{"compound": "BaSrRu2O6", "space_group": "Amm2", "method": "HSE06", "remark": "doubtful", "largest spin moment on one atom [μB]": 1.172}
{"compound": "BaCa₂Ti₃O₉", "space_group": "#65", "system": "(100)-plane biaxial strain: +1%", "method": "PET-OMat-S (machine-learned potential)", "volume [Å³ per atom]": 12.4}
{"compound": "CoCu₃", "space_group": "#65", "method": "EAM (force field)", "remark": "without LO-TO splitting", "top optical phonon [cm⁻¹]": 267}
{"compound": "SnBiGaSe₄", "system": "nanosheet", "method": "HSE03", "calculated smallest direct gap [eV]": 0.936}
{"compound": "B₆AlP₇", "space_group": "#160", "method": "PET-MAD-S 1.6 (machine-learned potential)", "shear modulus (Hill average) [GPa]": 118.1, "Young's modulus (Hill average) [GPa]": 280.7, "elastic constant C11 [GPa]": 312.6, "elastic constant C12 [GPa]": 56.41, "elastic constant C13 [GPa]": 62.33, "elastic constant C33 [GPa]": 370.2}
{"compound": "MnPtNi₂", "space_group": "#25", "system": "(010)-plane biaxial strain: -2.4%", "method": "PBE", "density of states within about 0.2 eV of the Fermi level [states/eV per atom]": 0.882, "spin polarisation near the Fermi level [%]": 1.39, "largest spin moment on one atom [μB]": 3.346, "energy relative to the unstrained cell [meV/atom]": 12.48, "mean in-plane stress, positive in tension [GPa]": -7.053}
{"compound": "AgBr", "space_group": "Fm-3m", "system": "on the lattice of AgCl", "method": "PET-MAD-S 1.6 (machine-learned potential)", "remark": "without LO-TO splitting", "top optical phonon [cm⁻¹]": 121, "experiment": "unstrained AgBr (Fm-3m): highest zone-centre phonon = 85 cm⁻¹ (25 K, far-infrared reflection)"}
{"compound": "nickel diarsenide", "space_group": "#15", "system": "uniaxially strained by +1% along [001]", "method": "PBE", "volume [Å³ per atom]": 18.1, "experiment": "unstrained NiAs2 (Pnnm): volume = 16.29 Å³/atom (diffraction)"}
{"compound": "Ba₄GdAs₂P₂", "space_group": "#64", "method": "PBE+U", "energy of formation [eV per atom]": -1.10}
{"compound": "GeBi2Sb2Te7", "space_group": "P3m1", "method": "LDA", "calculated smallest direct gap [eV]": 0.217}
{"compound": "BeFeNi₂", "space_group": "#123", "method": "LDA", "net moment [μB per atom]": 0.76}
{"compound": "aluminum monophosphide", "space_group": "#187", "method": "SevenNet-l3i5 (machine-learned potential)", "bulk modulus [GPa]": 116, "experiment": "AlP (F-43m): bulk modulus = 95 GPa"}
{"compound": "wurtzite MgTe", "space_group": "P63mc", "system": "at 4 GPa", "method": "PBEsol", "volume [Å³ per atom]": 30.4, "experiment": "MgTe (P63mc) at ambient pressure: volume = 33.00 Å³/atom (diffraction)"}
{"compound": "Fe₄O₃F₅", "space_group": "#38", "system": "uniaxially strained by -0.75% along [010]", "method": "PBEsol", "largest spin moment on one atom [μB]": 3.736}
{"compound": "osbornite (titanium(III) nitride)", "system": "uniaxially strained by +1.5% along [110]", "method": "PBE", "density of states within about 0.2 eV of the Fermi level [states/eV per atom]": 0.431, "mean Fermi velocity [10⁵ m/s]": 6.911, "energy relative to the unstrained cell [meV/atom]": 2.709, "uniaxial stress, positive in tension [GPa]": 6.443}
{"compound": "YSc₃B₄O₁₂", "space_group": "#155", "method": "MACE-MPA-0+D3(BJ) (machine-learned potential)", "energy of formation [eV per atom]": -3.24}
{"compound": "In₂NBr", "space_group": "#160", "system": "under 1 GPa", "method": "PBEsol", "volume [Å³ per atom]": 22.7}
{"compound": "WSnO₄", "space_group": "#123", "method": "PBEsol", "density of states within about 0.2 eV of the Fermi level [states/eV per atom]": 0.642}
{"compound": "Ti3Mo5N8", "space_group": "Pmm2", "method": "PET-MAD-S 1.6 (machine-learned potential)", "bulk modulus [GPa]": 243}
{"compound": "Ru₂Co₂PtAl₅", "space_group": "#99", "system": "uniaxially strained by +2.4% along [001]", "method": "MACE-MPA-0 (machine-learned potential)", "energy relative to the unstrained cell [meV/atom]": 4.826, "uniaxial stress, positive in tension [GPa]": 4.696}
{"compound": "C54 titanium digermanide", "space_group": "#70", "method": "PW91", "calculated band gap [eV]": 0.00, "experiment": "band gap = 0 eV (metallic, no gap)"}
{"compound": "PbBr2", "space_group": "P-3m1", "method": "LDA (VWN)", "calculated band gap [eV]": 2.16, "experiment": "PbBr2 (Pnma): optical gap = 3.93 eV (8 K, two-photon excitation spectroscopy)"}
{"compound": "ScAl₃C₃", "space_group": "#194", "method": "HSE03", "remark": "doubtful: the step to a band edge, which was taken from another method's bands, may not hold here", "calculated band gap [eV]": 0.56}
{"compound": "AgNiCu2", "space_group": "P4mm", "method": "PBE", "energy of formation [eV per atom]": 0.13}